Simulation summary

Compound	Symmetry	Case	Theory	Volume [Å³ per atom]	lab value
α-gallium(III) nitride	-	under biaxial strain of -1.5% in the (0001) plane	PET-MAD-S 1.6 (machine-learned potential)	11.1	unstrained GaN (P63mc): volume = 11.52 Å³/atom (diffraction)
LiPd	P-6m2	-	PET-OMat-S (machine-learned potential)	14.1	volume = 13.76 Å³/atom (diffraction)
zinc-blende CdSe	F-43m	+1.6% biaxial strain in the (111) plane	Stillinger-Weber (force field)	28.3	unstrained CdSe (P63mc): volume = 28.05 Å³/atom (diffraction)
Y3Cu2Au	P-3m1	-	PBE	22.0	-
c-boron nitride	-	[110] axis strained uniaxially by -1.2%	LDA	5.7	unstrained BN (F-43m): volume = 5.91 Å³/atom (diffraction)
tetragonal C2SiTi	P-4m2	under biaxial strain of -1% in the (110) plane	BLYP	12.1	-
TiNbWAl5	P4/mmm	-	PBEsol	15.6	-
rhombohedral gallium scandium indium nitride (Ga2ScInN4)	R-3m	-	PET-MAD-S 1.6 (machine-learned potential)	10.6	-